Calculated properties

compound & space group & system & functional & volume per atom [Å³/atom] & experiment \\
\hline
AgRbC$_{2}$ & No. 123 & - & DFT-r2SCAN & 26.8 & - \\
Co$_{7}$Ir & No. 225 & - & DFT-PBEsol & 11.0 & - \\
Ca$_{5}$OSe$_{4}$ & No. 119 & - & DFT-HSE06 & 29.9 & - \\
NiB & No. 12 & - & r2SCAN+rVV10 & 8.6 & NiB (Cmcm): volume 8.02 Å³/atom (diffraction) \\
MgCu4Sn & F-43m & -2% biaxial strain in the (001) plane & DFT-HSE06 & 14.3 & - \\
AuCo$_{2}$Fe$_{2}$Ti & No. 44 & +2% (001) biaxial strain & EAM (force field) & 13.4 & - \\
Au$_{3}$RbSi & No. 160 & +1% (11$\bar{2}$0) biaxial strain & PET-OMat-S (machine-learned potential) & 24.4 & - \\
Mg$_{2}$Pt$_{2}$La & No. 123 & - & DFT-HSE06 & 21.2 & - \\
Ag$_{2}$CaGeS$_{4}$ & No. 23 & -0.75% [100] uniaxial strain & r2SCAN+D3(BJ) & 21.3 & - \\
Au$_{2}$RbPTe$_{4}$ & No. 23 & - & r2SCAN+rVV10 & 33.9 & - \\
Cd4ZnS4Se & R3m & +3.6% biaxial strain in the (0001) plane & DFT-PBEsol & 25.2 & - \\
PdSn & P63/mmc & - & PET-MAD-S 1.6 (machine-learned potential) & 20.2 & PdSn (Pnma): volume 18.74 Å³/atom (diffraction) \\
KHS & No. 11 & - & PET-OMAD-S (machine-learned potential) & 22.3 & - \\
InCuPtTi & No. 216 & - & LAK & 16.5 & - \\
K2ZrTaO6 & Fm-3m & - & DFT-PBEsol & 13.6 & - \\
BeLi$_{2}$SiTe$_{4}$ & No. 82 & 6 GPa & DFT-PBEsol & 23.4 & - \\
half-Heusler PtHfGe & No. 216 & - & DFT-HSE06 & 19.2 & - \\
Ti$_{2}$CN & No. 59 & - & DFT (LDA) & 9.4 & - \\
La$_{2}$Mg$_{3}$Ca & No. 123 & - & DFT-PBEsol & 30.0 & - \\
Zn$_{4}$N$_{2}$BrI & No. 166 & - & DFT-r2SCAN & 15.6 & - \\
ordered Mg$_{0.4}$Zn$_{0.6}$Te & No. 160 & - & DFT-r2SCAN & 30.6 & - \\
Zn$_{4}$MoTi & No. 123 & - & rev-vdW-DF2 & 14.6 & - \\
Ga2Al2AsSb3 & P3m1 & -2% biaxial strain in the (11-20) plane & PET-MAD-S 1.6 (machine-learned potential) & 27.0 & - \\
Sn7C & Pmm2 & - & DFT-HSE06 & 29.3 & - \\